formula	space group	case	theory	remark	result	lab value
epsilon-indium sulfide	-	Ge on the In site (Ge(In)), 1 out of 12	PW91	doubtful: the moment doesn't fit the electron count, so bands are partly filled on this k-mesh	calculated gap between filled and empty levels 0.000 eV	-
ZrGeTe	P4/nmm	P substituting for Te, 1 in 8	GGA-PBE	-	calculated gap between filled and empty levels 0.000 eV	-
Hg3Zn2SeTe4	Cm	neutral Zn vacancy (next to 4 Te), 30-atom cell	r²SCAN	-	calculated gap between filled and empty levels 0.000 eV	-
Cs2H6InTl	Fm-3m, cubic	Sn on the Tl site (Sn(Tl)), 1 out of 4	GGA-PBE	-	calculated gap between filled and empty levels 0.000 eV	-
chalcopyrite copper indium sulfide	-	-	RPBE	-	calculated gap between filled and empty levels 0.193 eV; calculated widest gap near the Fermi level 0.378 eV	band gap 1.53 eV (chalcopyrite, single crystal, 300 K, spectroscopic ellipsometry)
Ge2Si	Cm, monoclinic	neutral vacancy on the Ge sublattice (V(Ge)) (next to 4 Ge), 30-atom supercell	GGA-PBE	-	calculated gap between filled and empty levels 0.000 eV	-
GeBiSb3Te7	P3m1	Br substituting for Te (site 5 of 7), 3.57% Br	r²SCAN	-	calculated gap between filled and empty levels 0.000 eV	-
In2SeTe	P63mc, hexagonal	-	LDA	-	calculated gap between filled and empty levels 0.149 eV	-
KMo3S3	P63/m, hexagonal	-	rSCAN	-	calculated gap between filled and empty levels 0.000 eV	-
C40 chromium disilicide	P6222, hexagonal	Re on the Cr site (Re(Cr)), 1 out of 9	LDA	doubtful: the moment doesn't fit the electron count, so bands are partly filled on this k-mesh	calculated gap between filled and empty levels 0.000 eV	-
Ge7Si	P3m1, trigonal	Mn on the Si site (Mn(Si)), 1 out of 4	GGA-PBEsol	doubtful: the moment doesn't fit the electron count, so bands are partly filled on this k-mesh	calculated gap between filled and empty levels 0.000 eV	-
Ge3Si	P63mc	As substituting for Ge (next to 1 Ge and 3 Si), under -1.6% of biaxial strain in the (0001) plane, 1 in 24	GGA-PBE	-	calculated gap between filled and empty levels 0.000 eV	-